Computed values

We ran HSE06+D3(BJ) on orthorhombic VClBr₃ (space group Pmn2₁) and found that its calculated E_g is 1.92 eV.
When rhombohedral In₄Al₃P₆As (space group R3m) is calculated with HSE06, the calculated E_g is 1.84 eV.
When V2Ru (space group P4/mmm) is calculated with AM05, the calculated E_g is 0.00 eV.
When D022 TaNi3 (space group I4/mmm) (+2.4% biaxial strain in the (100) plane) is calculated with r2SCAN+SOC, the calculated E_g is 0.00 eV.
When cubic MoCd₄ (space group Im3̄m) (on the lattice of MoIn4) is calculated with HISS, the calculated E_g is 0.00 eV.
We ran HSE06 on TlCu3O2 (space group P-3m1) (remark: doubtful: two programs disagree under PBEsol) and found that its calculated E_g is 1.49 eV.
When tetragonal Pd₂MgCu₃ (space group P4/mmm) (on the lattice of Pd2AgCu3) is calculated with r2SCAN, the calculated E_g is 0.00 eV.
We ran r2SCAN on monoclinic Sr₂V₂O₇ (space group C2/m) and found that its calculated E_g is 3.70 eV. When Sr2V2O7 (P-1) is measured, the band gap is 2.97 eV (powder, UV-visible absorption edge).
We ran PBEsol on rhombohedral ZnCN₂ (space group R3̄m) and found that its calculated E_g is 1.98 eV. As measured, ZnCN2 (I-42d) has a band gap of 4.32 eV (indirect gap).
When Ba2IrCu (space group R3m) is calculated with HSE03+SOC, the calculated E_g is 0.00 eV.
When trigonal MgNi₃Ag₂ (space group P3̄m1) (on the lattice of MgPd3Ag2) is calculated with MS0, the calculated E_g is 0.00 eV.
We ran HISS on tetragonal MgCd₂HgTe₄ (space group P4̄2m) (at 3 GPa) and found that its calculated E_g is 1.99 eV.
We ran HSE06 on trigonal MgCdSSe (space group P3m1) (at 2 GPa) and found that its calculated E_g is 2.30 eV.
When Hf2Pb (space group I4/mcm) is calculated with r2SCAN+SOC, the calculated E_g is 0.00 eV.
We ran HSE06 on rhombohedral CdTl₄Sb₄Te (space group R3m) and found that its calculated E_g is 0.00 eV.
We ran HSE06 on tetragonal ZrNi₂Cu (space group I4/mmm) and found that its calculated E_g is 0.00 eV.